DFT results

rhombohedral LaPt2Si (R-3m) was studied in PBE, where its mean density of states in a window of roughly ±0.2 eV centred on EF equals 0.436 states/eV per atom and its Fermi-surface average of vF equals 6.313 10⁵ m/s.
Within PBE, rhombohedral Hf2CSi (R-3m) is found to have a mean density of states in a window of roughly ±0.2 eV centred on EF of 0.363 states/eV per atom.
orthorhombic La2Co3Cu3 (Pmmm) was studied in revPBE (remark: doubtful), where its mean density of states in a window of roughly ±0.2 eV centred on EF equals 0.612 states/eV per atom.
orthorhombic CuGaAl (Fmmm) ((001) biaxial strain, ε = -1.5%) was studied in PBEsol, where its mean density of states in a window of roughly ±0.2 eV centred on EF equals 0.310 states/eV per atom, its strain energy equals 3.959 meV per atom and its mean biaxial stress (tension positive) equals -2.762 GPa.
Within PBEsol, CoPd2NiGe4 (Pm) (+1% biaxial strain in the (001) plane) is found to have a mean density of states in a window of roughly ±0.2 eV centred on EF of 0.333 states/eV per atom, a strain energy of 1.861 meV per atom and a mean biaxial stress (tension positive) of 2.112 GPa.
Within rev-vdW-DF2, trigonal Hf2ZrSe4Te2 (P3m1) ((0001) biaxial strain, ε = +1%) is found to have a mean density of states in a window of roughly ±0.2 eV centred on EF of 0.214 states/eV per atom, a strain energy of 1.949 meV per atom and a mean biaxial stress (tension positive) of 1.170 GPa.
Within PBEsol, body-centered tetragonal tin (I4/mmm) is found to have a mean density of states in a window of roughly ±0.2 eV centred on EF of 0.514 states/eV per atom and a Fermi-surface average of vF of 15.49 10⁵ m/s.
Within PBEsol, orthorhombic MnFe7 (Cmmm) ((010) biaxial strain, ε = -0.5%) is found to have a mean density of states in a window of roughly ±0.2 eV centred on EF of 1.023 states/eV per atom, a spin polarisation in the vicinity of the Fermi level of 45.69 %, a maximum local spin moment of 2.132 μ_B, a strain energy of 0.755 meV per atom and a mean biaxial stress (tension positive) of -2.186 GPa.
Within PBE, gamma-titanium monohydride (P42/mmc) ((001) biaxial strain, ε = +3%) is found to have a mean density of states in a window of roughly ±0.2 eV centred on EF of 0.640 states/eV per atom, a Fermi-surface average of vF of 2.444 10⁵ m/s, a strain energy of 9.612 meV per atom and a mean biaxial stress (tension positive) of 4.872 GPa.
Within WC, δ-niobium dihydride is found to have a mean density of states in a window of roughly ±0.2 eV centred on EF of 0.323 states/eV per atom, a Fermi-surface average of vF of 5.539 10⁵ m/s, a shear modulus (VRH average) of 85.26 GPa, a VRH Young's modulus of 223.1 GPa, a C11 of 293.7 GPa and a C12 of 143.8 GPa.
A 2D form of NbSSe was studied in PBE, where its mean density of states in a window of roughly ±0.2 eV centred on EF equals 0.933 states/eV per atom and its average in-plane Young's modulus Y2D equals 85.54 N/m.
Within SCAN, hexagonal close-packed ruthenium is found to have a mean density of states in a window of roughly ±0.2 eV centred on EF of 0.747 states/eV per atom.
orthorhombic Nb2CN (Pmm2) ((100) in-plane biaxial strain of +2%, no out-of-plane cell relaxation) was studied in r2SCAN, where its mean density of states in a window of roughly ±0.2 eV centred on EF equals 0.561 states/eV per atom, its Fermi-surface average of vF equals 3.596 10⁵ m/s, its strain energy equals 19.59 meV per atom and its mean biaxial stress (tension positive) equals 13.34 GPa.
Within PBE, ZrNbN2 (P4/mmm) is found to have a mean density of states in a window of roughly ±0.2 eV centred on EF of 0.446 states/eV per atom and a Fermi-surface average of vF of 8.182 10⁵ m/s.
tetragonal Cd2CuO2Cl2 (I4/mmm) was studied in PBE, where its mean density of states in a window of roughly ±0.2 eV centred on EF equals 0.170 states/eV per atom.
Within PBE, CuInSi (I4mm) is found to have a mean density of states in a window of roughly ±0.2 eV centred on EF of 0.408 states/eV per atom and a Fermi-surface average of vF of 10.34 10⁵ m/s.
Within WC, monoclinic ordered TiSi0.75Ge0.25 (P2/m) ((100) in-plane biaxial strain of +2%, no out-of-plane cell relaxation) is found to have a mean density of states in a window of roughly ±0.2 eV centred on EF of 0.550 states/eV per atom.
Within PBE, monoclinic Pd2Pt2GeSi3 (Pm) (with the lattice vectors of Pd2Ni2GeSi3) is found to have a mean density of states in a window of roughly ±0.2 eV centred on EF of 0.265 states/eV per atom.
Within PBEsol, hexagonal LaCrGe3 (P63/mmc) ((10-10) biaxial strain, ε = -3%) is found to have a mean density of states in a window of roughly ±0.2 eV centred on EF of 0.374 states/eV per atom, a spin polarisation in the vicinity of the Fermi level of -27.77 %, a maximum local spin moment of 1.225 μ_B, a strain energy of 25.65 meV per atom and a mean biaxial stress (tension positive) of -7.857 GPa. Experimentally, unstrained LaCrGe3 (hexagonal perovskite, P63/mmc) has an ordered moment of 1.4 μB (for Cr, 5 K, neutron powder diffraction).
Within r2SCAN, AlWCAs (P3m1) is found to have a mean density of states in a window of roughly ±0.2 eV centred on EF of 0.509 states/eV per atom and a Fermi-surface average of vF of 6.841 10⁵ m/s.
hexagonal HfWN2 (P-6m2) ((10-10) biaxial strain, ε = -1%) was studied in LDA, where its mean density of states in a window of roughly ±0.2 eV centred on EF equals 0.194 states/eV per atom, its Fermi-surface average of vF equals 2.914 10⁵ m/s, its strain energy equals 5.002 meV per atom and its mean biaxial stress (tension positive) equals -7.466 GPa.
Within LDA, Nb2Se5 (I4/mmm) (at 2 GPa) is found to have a mean density of states in a window of roughly ±0.2 eV centred on EF of 0.516 states/eV per atom.
Pd6GeSi2 (P-62m) (+3% biaxial strain in the (0001) plane, other dimensions held) was studied in r2SCAN, where its mean density of states in a window of roughly ±0.2 eV centred on EF equals 0.211 states/eV per atom and its mean biaxial stress (tension positive) equals 10.03 GPa.
orthorhombic WNbO4 (Cmmm) (-1.5% uniaxial deformation along [010]) was studied in SCAN, where its mean density of states in a window of roughly ±0.2 eV centred on EF equals 0.466 states/eV per atom.